Computed values

At the SevenNet-l3i5 (machine-learned potential) level, MgZn4Se2Te3 (R3m, no. 160) (uniaxial strain ∥ [1-100]: -1%) shows an average volume per atom of 28.0 Å³ per atom.
At the PBEsol+D3(BJ) level, Sr4GeTeI2 (P2/m) (+3% uniaxial strain along [100]) shows an average volume per atom of 35.3 Å³ per atom.
At the rVV10 level, Sc2Se2Te (R-3m, no. 166) shows an average volume per atom of 26.9 Å³ per atom.
At the HSE06 level, SrCaCdAsSb (Cmc2_1, no. 36) shows an average volume per atom of 29.7 Å³ per atom.
At the PBEsol level, Ga2NP (R3m, no. 160) (under biaxial strain of -3% in the (0001) plane) shows an average volume per atom of 14.8 Å³ per atom.
According to MACE-MPA-0 (machine-learned potential), HfIn3N4 (Pm-3m, no. 221) (under biaxial strain of -0.8% in the (110) plane) has an average volume per atom of 12.8 Å³ per atom.
According to r²SCAN, Ag5BrI4 (I4/mmm, no. 139) (under biaxial strain of -2% in the (110) plane) has an average volume per atom of 27.4 Å³ per atom.
At the HSE06 level, PbSnTe2 (R3m, no. 160) (uniaxial strain ∥ [1-100]: +2.4%) shows an average volume per atom of 35.3 Å³ per atom.
According to r²SCAN, Ba3SrNb2O9 (P-3m1, no. 164) (uniaxial strain ∥ [11-20]: +3%) has an average volume per atom of 15.8 Å³ per atom. Measurements on unstrained Ba3SrNb2O9 (P63/mmc) find a volume of 16.33 Å³/atom (diffraction).
At the HISS level, SrCaMgN6C6O6 (R3) shows an average volume per atom of 10.3 Å³ per atom.
At the LDA level, IrPb2 (Fm-3m, no. 225) shows an average volume per atom of 23.5 Å³ per atom.
At the SevenNet-0 (machine-learned potential) level, V3Ta2MoC6 (P4mm, no. 99) shows an average volume per atom of 10.1 Å³ per atom.
According to GFN1-xTB (tight binding), In2GaAlN4 (P-42m, no. 111) (under biaxial strain of -3% in the (001) plane) has an average volume per atom of 14.3 Å³ per atom.
At the PET-OMAD-S (machine-learned potential) level, In3AlSb4 (P3m1, no. 156) shows an average volume per atom of 33.1 Å³ per atom.
According to AM05, Rb2YScSe4 (P2/m, no. 10) (uniaxial strain ∥ [001]: +2.4%) has an average volume per atom of 29.1 Å³ per atom.
According to HISS, Fe3GaGe2 (Cmmm, no. 65) (remark: doubtful) has an average volume per atom of 15.7 Å³ per atom.